Computed values

Compound	Symmetry	Case	experiment	Method	Result
monoclinic MoWS4	Pm	+1% biaxial strain in the (001) plane	-	PBE+D3(BJ)	unit-cell edge length a 5.520 angstrom; cell parameter along the b axis 3.187 angstrom; c-axis length 6.257 angstrom; mass density 6.440 g cm⁻³; mean NN distance 2.408 angstrom; shortest S–neighbor distance in the first coordination shell 2.405 angstrom
orthorhombic Sn6S5Se	Amm2	at 0.5 GPa	-	GGA-PBEsol	unit-cell edge length a 12.18 angstrom; cell parameter along the b axis 4.054 angstrom; c-axis length 11.28 angstrom; mass density 5.673 g cm⁻³; mean NN distance 2.612 angstrom; shortest Se–neighbor distance in the first coordination shell 2.726 angstrom
Zr2TiS6	-	two-dimensional structure	-	GGA-PBEsol	unit-cell edge length a 3.554 angstrom; cell parameter along the b axis 18.43 angstrom; mean NN distance 2.471 angstrom; out-of-plane distance between the outermost atoms 2.966 angstrom; shortest S–neighbor distance in the first coordination shell 2.414 angstrom; maximum first-shell S–neighbour separation r_max 2.569 angstrom
monoclinic Fe6Ca2SrAs6	C2/m	-	-	GGA-PBE	unit-cell edge length a 15.60 angstrom; cell parameter along the b axis 5.637 angstrom; c-axis length 6.073 angstrom; angle β between the conventional lattice vectors a and c 106.0 degrees
monoclinic Ti7ZrN4	Cm	+1% biaxial strain in the (001) plane	-	GGA-PBEsol	unit-cell edge length a 10.04 angstrom; cell parameter along the b axis 6.145 angstrom; c-axis length 4.922 angstrom; mass density 5.276 g cm⁻³; mean NN distance 2.074 angstrom; shortest Zr–neighbor distance in the first coordination shell 2.178 angstrom
HfZrTi2Mo2N6	Pm	-	-	r²SCAN	unit-cell edge length a 5.418 angstrom; cell parameter along the b axis 3.068 angstrom; c-axis length 7.646 angstrom; mass density 8.383 g cm⁻³; mean NN distance 2.113 angstrom; angle β between the conventional lattice vectors a and c 91.20 degrees
trigonal MoWN2	P3m1	-	-	GGA-PBEsol	unit-cell edge length a 5.677 angstrom; c-axis length 5.675 angstrom; mass density 12.91 g cm⁻³; mean NN distance 2.144 angstrom
trigonal AlGaAsSb	P3m1	+2.4% uniaxial strain along [1-100]	-	GGA-PBE	unit-cell edge length a 4.301 angstrom; c-axis length 6.943 angstrom; mass density 4.450 g cm⁻³; mean NN distance 2.554 angstrom; shortest As–neighbor distance in the first coordination shell 2.498 angstrom; maximum first-shell As–neighbour separation r_max 2.606 angstrom
monoclinic Al3In3Au2Co2	Pm	+1.2% biaxial strain in the (001) plane	-	GGA-PBE	unit-cell edge length a 5.435 angstrom; cell parameter along the b axis 4.375 angstrom; c-axis length 7.651 angstrom; mass density 8.555 g cm⁻³; mean NN distance 2.569 angstrom; shortest Al–neighbor distance in the first coordination shell 2.389 angstrom
monoclinic SnTi2ZrTe8	C2/m	-2.25% uniaxial strain along [010]	-	PBE+D3(BJ)	unit-cell edge length a 12.71 angstrom; cell parameter along the b axis 7.638 angstrom; c-axis length 9.243 angstrom; mass density 6.588 g cm⁻³; mean NN distance 2.792 angstrom; shortest Sn–neighbor distance in the first coordination shell 2.938 angstrom
tetragonal Ni2SmBaO5	P4/mmm	-	-	PBE+U	unit-cell edge length a 3.929 angstrom; c-axis length 7.681 angstrom
tetragonal SnTiCa2O6	P4/mmm	at 9 GPa	-	r²SCAN	unit-cell edge length a 3.891 angstrom; c-axis length 7.755 angstrom; mass density 4.847 g cm⁻³; mean NN distance 2.072 angstrom; shortest Sn–neighbor distance in the first coordination shell 1.946 angstrom; maximum first-shell Sn–neighbour separation r_max 2.002 angstrom
tetragonal Pb3S2Se	I4/mmm	+0.5% uniaxial strain along [001]	-	r²SCAN	unit-cell edge length a 4.274 angstrom; c-axis length 18.21 angstrom; mass density 7.633 g cm⁻³; mean NN distance 2.986 angstrom; shortest Se–neighbor distance in the first coordination shell 3.022 angstrom; maximum first-shell Se–neighbour separation r_max 3.096 angstrom
orthorhombic NaSi2N3	Cmc2_1	-	a = 9.468, b = 5.502, c = 4.878 Å (293 K, diffraction, on the paper's own axes)	GGA-PBEsol	unit-cell edge length a 9.493 angstrom; cell parameter along the b axis 5.503 angstrom; c-axis length 4.882 angstrom; mass density 3.156 g cm⁻³; mean NN distance 1.831 angstrom; shortest Si–neighbor distance in the first coordination shell 1.683 angstrom
monoclinic SnSi3C	C2/m	-	-	GGA-PBE	unit-cell edge length a 11.57 angstrom; cell parameter along the b axis 3.236 angstrom; c-axis length 10.28 angstrom; mass density 4.122 g cm⁻³; mean NN distance 2.113 angstrom; angle β between the conventional lattice vectors a and c 115.9 degrees
trigonal In3ScN4	P3m1	-	-	GGA-PBEsol	unit-cell edge length a 3.529 angstrom; c-axis length 11.18 angstrom; mass density 6.138 g cm⁻³; mean NN distance 2.127 angstrom; shortest N–neighbor distance in the first coordination shell 2.083 angstrom; maximum first-shell N–neighbour separation r_max 2.169 angstrom